Computed values

GW (G₀W₀@LDA) run on tetragonal SrTiO3 (space group #99), +1.6% equibiaxial strain in (001), other strain components zero finished: calculated minimum direct energy gap = 3.805 eV [experiment: unstrained SrTiO3 (perovskite, Pm-3m): smallest direct gap 3.75 eV (ellipsometry)]
PBE+D3(BJ) run on tetragonal BiOCl, under uniaxial strain of +2% in the [001] direction (remark: without LO-TO splitting) finished: ω_max(Γ) = 469 cm^-1
r2SCAN run on trigonal Ga2AlBAs4 (space group #156) (remark: doubtful: it includes the strain energy of another functional's geometry) finished: heat of formation = -0.24 eV/atom
PBE run on Cr4HfVC4 (space group C2/m) finished: mean density of states in a window of roughly ±0.2 eV centred on E_F = 0.835 states/eV per atom, electron spin polarization in an energy window around E_F = 2.69 %, highest spin moment of any atom = 0.806 Bohr magnetons
PBEsol run on cubic Ru2Cu (space group #225), cell parameters taken from Al2Cu finished: mean density of states in a window of roughly ±0.2 eV centred on E_F = 1.657 states/eV per atom, Fermi-surface average of v_F = 3.240 10⁵ m/s
PBEsol run on trigonal VCr7N8 (space group #156) finished: calculated density = 6.896 g/cm3, nearest-neighbor distance averaged over all atoms = 1.982 angstrom, unit-cell parameter a = 5.360 angstrom, cell parameter along the c axis = 5.101 angstrom, mean Cr-site bond distance (CN = 6) = 2.005 angstrom [experiment: Cr0.875V0.125N (alloy, Pmmn): density 6.2 g/cm³ (5 K, X-ray density, diffractometer data)]
PBE run on SnCuO2, nanosheet finished: unit-cell parameter a = 3.845 angstrom, nearest-neighbor distance averaged over all atoms = 2.031 angstrom, distance between the outermost atomic planes = 1.537 angstrom
PBEsol run on cubic Co3Mn (space group #221) finished: mean density of states in a window of roughly ±0.2 eV centred on E_F = 1.391 states/eV per atom, Fermi-surface average of v_F = 2.737 10⁵ m/s, electron spin polarization in an energy window around E_F = 33.20 %, highest spin moment of any atom = 2.165 Bohr magnetons [experiment: Co0.75Mn0.25 (alloy, Fm-3m): ordered moment 0.6 μB (for Co, average moment)]
SevenNet-0 (machine-learned potential) run on As2TaOsO8 (space group I-4) finished: lowest optical phonon frequency at Γ (imaginary shown as negative) = -206.5 cm^-1
PET-OMat-S (machine-learned potential) run on orthorhombic Cr3MoO12 (space group #65) finished: lowest optical phonon frequency at Γ (imaginary shown as negative) = -247.1 cm^-1
BLYP run on rhombohedral PdAu (space group #166), +2.25% equibiaxial strain in (0001), other strain components zero finished: mean density of states in a window of roughly ±0.2 eV centred on E_F = 0.696 states/eV per atom, Fermi-surface average of v_F = 4.595 10⁵ m/s, E_strain = 13.35 meV atom⁻¹, mean biaxial stress (tension positive) = 4.945 GPa
r2SCAN run on triclinic Sc8InGaAl2N12 (space group #2), (001) biaxial strain, ε = -4.5% finished: E_strain = 79.02 meV atom⁻¹, mean biaxial stress (tension positive) = -28.00 GPa